Simulation summary

| formula | space group | system | method | remark | result | expt. |
|---|---|---|---|---|---|---|
| 3R-WS2 | R3m | at 1 GPa | r2SCAN+D3(BJ) | - | change in volume -2.023 % | - |
| ZrIrAuAl | F-43m, #216 | - | SevenNet-l3i5 (machine-learned potential) | - | lowest optical phonon at the zone centre (negative if imaginary) 21.32 cm⁻¹ | - |
| antiperovskite Mn3AgN | Pm-3m | - | HSE06 | not the ground state | density of states within about 0.2 eV of the Fermi level 0.139 states/eV per atom; spin polarisation near the Fermi level -36.23 %; largest spin moment on one atom 3.707 μB | ordered moment 3.1 μB (powder, for Mn, 4.2 K, neutron diffraction) |
| AlAsSiSe | P3m1 | - | rSCAN | doubtful: it includes the strain energy of another functional's geometry | formation energy -0.5 eV/atom | - |
| ordered Ba0.25Sr0.5Ca0.25Se | P2/m, #10 | ε_[100] = -3%, uniaxial | mBEEF | - | energy relative to the unstrained cell 6.096 meV/atom; uniaxial stress, positive in tension -1.898 GPa | - |
| LiCdSb | P63mc, #186 | - | HSE06 | - | theoretical smallest direct gap 0.672 eV | - |
| ordered Ti0.75Hf0.25Al2 | P3m1, #156 | - | r2SCAN | - | formation energy -0.4 eV/atom | - |
| ordered ZnSn0.5Ge0.5P2 | I-4, #82 | - | r2SCAN+D3(BJ)-ATM | - | volume 21 Å³/atom | - |
| ScPtPdIn | F-43m | -3.6% biaxial strain in the (111) plane | PBEsol+DMFT | - | largest lasting moment of a d shell in the paramagnet 0.018 μB; largest instantaneous moment of a d shell 0.703 μB; mass enhancement of the quasiparticles 1.006 | - |
| Au2InSn | Pm | - | MACE-MPA-0 (machine-learned potential) | - | volume 22 Å³/atom | - |
| wolframite-type ZnWO4 | - | ε_[001] = -1.2%, uniaxial | evGW0@r2SCAN | - | theoretical smallest direct gap 4.976 eV | - |
| Ga4BSb5 | Imm2, #44 | - | PBEsol | - | elastic Debye temperature 277.6 K | - |